Computed values

| Compound | Space group | System | Theory | Result | experiment |
|---|---|---|---|---|---|
| LiAgCrO4 | I-4 | +1.2% uniaxial strain along [001] | evGW@r2SCAN | strong-absorption onset (α = 10 μm⁻¹) 5.657 eV; reflectivity R(λ = 589 nm) 9.553 %; 589 nm refractive index 1.895; extinction coefficient k at 589 nm 0.000; 193 nm refractive index 1.838; extinction coefficient k at 193 nm 1.404 | - |
| GaNb6Ni | Pm-3 | - | GGA-PBEsol | reflectivity R(λ = 589 nm) 65.95 %; 589 nm refractive index 3.099; extinction coefficient k at 589 nm 4.428; 193 nm refractive index 1.452; extinction coefficient k at 193 nm 2.803 | - |
| CoNi5Si3 | Amm2 | - | r²SCAN | E_f -0.47 eV/atom | - |
| AlCo2Cu | P4/mmm | - | LDA+SOC | electronic DOS in a window of about ±0.2 eV centered on the Fermi energy 1.220 states/eV per atom; largest single-site spin moment (m_max) 0.861 μ_B; maximum absolute m_orb over all atomic sites 0.056 μ_B | - |
| InS | Pnnm | +1% uniaxial strain along [001] | r²SCAN | calculated min. direct gap 2.105 eV | unstrained InS (orthorhombic, Pnnm): smallest direct gap = 2.58 eV (single crystal, 10 K, optical absorption) |
| stannite Cu2SiTe4Zn | - | +1.5% (110) biaxial strain | HSE | volume per atom 27.5 Å^3/atom | - |
| O6Sc2Sr3 | I4/mmm | - | rigid-ion Morse (force field) | K0 106 GPa | - |
| Cr3Mn4 | I4/mmm | - | optPBE-vdW | electronic DOS in a window of about ±0.2 eV centered on the Fermi energy 1.307 states/eV per atom | - |